{"formula": "α-PbO2-type SnO2", "sg": "Pbcn, #60", "observed": "SnO2 (Pbcn): band gap 3.74 eV (film, optical transmission)", "xc": "DD-RSH-CAM", "calculated largest gap near EF [eV]": 4.484, "calculated HOMO-LUMO gap [eV]": 4.484}
{"formula": "HfSi2C3", "sg": "Imm2", "case": "(100) surface, 6.4 Å film", "xc": "GGA-PBEsol", "surface energy γ [J/m2]": 2.10}
{"formula": "Mg5RhCu4", "sg": "P4/mmm, #123", "case": "neutral copper vacancy (V_Cu) (14-fold site), 40-atom cell", "xc": "HSE", "DOS within ~0.4 eV of EF [states/eV per atom]": 0.262}
{"formula": "Sr3InAlSi2", "sg": "Imm2", "case": "(010) surface, 9.5 Å film", "xc": "DFT-LDA", "remark": "doubtful: it includes the strain energy of another functional's geometry", "surface energy γ [J/m2]": 1.03}
{"formula": "Ni2GaO4", "sg": "I41/amd, #141", "case": "platinum substitutional on nickel (Pt_Ni), 1 in 8", "xc": "AM05", "remark": "doubtful: it includes the strain energy of another functional's geometry", "substitutional energy [eV]": 1.21}
{"formula": "Ca2Pt3Zn", "sg": "R-3m, #166", "case": "neutral hydrogen in an interstitial position (H_i), 24-atom cell, from the pure elements", "xc": "r²SCAN", "E_f [eV]": 0.13}
{"formula": "AgInTe2", "sg": "Pna21", "case": "(010) surface, 9.1 Å film", "observed": "bulk AgInTe2 (I-42d): band gap 1.04 eV", "xc": "DFT-LDA", "calculated bandgap energy [eV]": 1.06}
{"formula": "Zr3Ni2Si4", "sg": "C2/m, #12", "case": "neutral silicon vacancy (V_Si) (3-fold site), 27-atom cell", "xc": "r²SCAN", "DOS within ~0.4 eV of EF [states/eV per atom]": 0.476}
{"formula": "CaIrP", "case": "(100)-oriented slab, about 8 Å thick (on the ordered crystal's own axes), with La for the outermost Ca", "xc": "GGA-PBEsol", "work function φ [eV]": 3.01}
{"formula": "Ti2TaNbC2", "sg": "P3m1, #156", "case": "hafnium substitutional on tantalum (Hf_Ta) (site 1 of 2), 25% Hf", "xc": "GGA-PBEsol", "DOS within ~0.4 eV of EF [states/eV per atom]": 0.763}
{"formula": "TaPt4", "sg": "I4/m, #87", "case": "(001) surface plane, 11.7 Å film", "xc": "HSE", "remark": "doubtful: it includes the strain energy of another functional's geometry", "surface energy γ [J/m2]": 2.21}
{"formula": "Ir5CuAl4", "sg": "P4/mmm", "case": "(110) surface, 8.4 Å film", "xc": "r²SCAN", "average nearest-neighbor distance [angstrom]": 2.528, "separation of the film's two opposite outermost atomic planes [angstrom]": 6.580, "minimum distance between any two atoms [angstrom]": 2.467}
{"formula": "Si3CGe2", "sg": "Imm2, #44", "case": "neutral carbon self-interstitial (C_i), 30-atom cell, from the pure elements", "xc": "PET-OMat-S (machine-learned potential)", "E_f [eV]": 1.62}
{"formula": "Sc4Pb3Ge5", "sg": "Cm, #8", "xc": "r²SCAN", "cell volume per atom [Å³ per atom]": 21.3}
{"formula": "NiCuAl4", "sg": "P-3m1, #164", "case": "neutral nickel vacancy (V_Ni), 24-atom cell, from the pure elements", "xc": "GGA-PBEsol", "E_f [eV]": 1.56}
{"formula": "HfTiC2", "sg": "Pmmn", "xc": "PET-OMAD-S (machine-learned potential)", "bulk modulus [GPa]": 244}
{"formula": "Y2VO5", "sg": "C2/c", "xc": "AM05", "remark": "doubtful: it includes the strain energy of another functional's geometry", "E_form [eV per atom]": -3.16}
{"formula": "Ca2ZrO4", "sg": "Pbam, #55", "case": "(010) surface plane, 9.8 Å film", "xc": "MACE-MPA-0 (machine-learned potential)", "surface energy γ [J/m2]": 1.07}
{"formula": "Hf2Zr3C2N3", "sg": "I4/mmm", "xc": "PET-OMat-S (machine-learned potential)", "elastic constant C44 [GPa]": 136.4, "isotropic Poisson ratio (VRH)": 0.229, "isotropic aggregate VP [km/s]": 6.894, "vt (polycrystal) [km/s]": 4.088, "Debye temperature (elastic) [K]": 583.8}
{"formula": "Ti6Ru7Al16", "sg": "Fm-3m", "case": "neutral Ti vacancy, 29-atom cell", "xc": "rev-vdW-DF2", "DOS within ~0.4 eV of EF [states/eV per atom]": 0.626}
{"formula": "rhombohedral LaCuO3", "xc": "r2SCAN+SOC", "DOS within ~0.4 eV of EF [states/eV per atom]": 0.243}
{"formula": "Ag6TaNbTe8", "sg": "P-4m2, #115", "case": "manganese substitutional on silver (Mn_Ag) (site 1 of 3), 1 in 12", "xc": "DSH", "net spin magnetic moment per cell [μ_B]": 4, "maximum atom-resolved spin moment [μ_B]": 4.541}
{"formula": "TaWS2Se2", "sg": "Cm, #8", "xc": "r2SCAN+D3(BJ)", "DOS within ~0.2 eV of EF [states/eV per atom]": 0.413}
{"formula": "HfNi2Si2", "sg": "I4/mmm, #139", "xc": "r2SCAN+rVV10", "DOS within ~0.4 eV of EF [states/eV per atom]": 0.506}